DFT results

Task: estimate the N12 result for ZnIr2Ga (space group #225).
Answer: volume 13.6 Å³ per atom

Q: What does PET-OMat-S+D3(BJ) (machine-learned potential) give for thallium oxychloride (space group #59)?
A: The volume is 21.4 Å³ per atom.

Task: estimate the HSE06 result for Pd5InSb (space group #123).
Answer: volume 17.2 Å³ per atom

Task: estimate the optB88-vdW result for platinum (space group #166).
Answer: volume 15.8 Å³ per atom
In experiments on Pt (Fm-3m), the volume is 15.08 Å³/atom (diffraction).

Q: What does r²SCAN give for SiC (space group P3m1) (+3% uniaxial strain along [11-20])?
A: The volume is 10.6 Å³ per atom.
Experiment gives unstrained SiC (24-layer polytype, R3m) a volume of 10.37 Å³/atom (diffraction).

Task: estimate the r²SCAN result for Sn2Ge7Si3 (space group #156).
Answer: volume 24.0 Å³ per atom

Q: What does r2SCAN-L give for MgHfPd2 (space group Fm-3m)?
A: The volume is 17.1 Å³ per atom.

Task: estimate the r²SCAN result for TaGe2 (space group Fddd).
Answer: volume 16.2 Å³ per atom
As measured, TaGe2 (P6222) has a volume of 15.79 Å³/atom (diffraction).